Computed values

post-perovskite MgGeO3 in Cmcm, Nb substituting for Mg, 1 in 6; r2SCAN (remark: doubtful: the moment doesn't fit the electron count, so bands are partly filled on this k-mesh); computed widest DOS gap near the Fermi level EF: 2.788 eV; computed gap between the highest occupied and lowest unoccupied levels: 0.000 eV; vs measured: undoped MgGeO3 (Pbca): optical gap = 5.68 eV (polycrystal, 295 K, diffuse reflectance)
Al5Co6Ta in #65; r2SCAN (remark: doubtful); lowest zone-centre optic mode frequency (negative when imaginary): 147.6 1/cm
BaPb4Te5 in Immm; r2SCAN; ΔHf: -0.81 eV/atom
Cr2FeSe4 in #12; MACE-MPA-0 (machine-learned potential); ΔHf: -0.40 eV/atom
P2SbSe3Y6 in #2, carbon incorporated on the phosphorus sublattice, 1 out of 6; PBEsol; ΔE_sub: 2.70 eV
Cu3SbSe4 in #215, arsenic incorporated on the antimony sublattice, 1 out of 4; PBEsol; average DOS within approximately ±0.4 eV of the Fermi level: 0.456 states/eV per atom
Al7Ti in #10, neutral nitrogen interstitial, 32-atom simulation cell; rev-vdW-DF2; average DOS within approximately ±0.4 eV of the Fermi level: 0.477 states/eV per atom
SnTi2(0 0 1) surface in #139, 9.0 Å thick film; r2SCAN; work function φ: 3.51 eV
P3SeTe4Y8 in #166; HSE06; average DOS within approximately ±0.4 eV of the Fermi level: 0.310 states/eV per atom
ordered NiGa0.8Al0.2(1 1 0) surface in #123, 8.2 Å thick film; r²SCAN+rVV10; surface energy: 1.58 J/m2
Al3Pt2Sr2(0 0 1) surface in #12, 19.4 Å thick film; r²SCAN+SOC (remark: doubtful: it includes the strain energy of another functional's geometry); surface energy: 1.05 J/m2
ordered Zr0.5Ti0.5N in #5, iron incorporated on the titanium sublattice (site 2 of 3), 1 out of 8; PBEsol; average DOS within approximately ±0.4 eV of the Fermi level: 0.383 states/eV per atom; spin polarisation of the electronic states near the Fermi level: -7.49 %; total magnetic moment per cell: 3.209 μB; highest spin magnetic moment among all atomic sites: 2.885 μB
LaPRh(11-20) surface in #194, 4.1 Å thick film; MS1; work function φ: 3.37 eV
AgAuSc, (110) thin film, film thickness ~7 Å; GAM; average DOS within approximately ±0.2 eV of the Fermi level: 0.771 states/eV per atom
Bi2S3Sb4Te6 in #8, ultrathin sheet, 1-layer slab; HSE06+D3; VBM depth below vacuum: 5.38 eV
Al2BAs3 in Imm2, (010) surface, 22.8 Å film; WC; computed lowest direct bandgap: 0.712 eV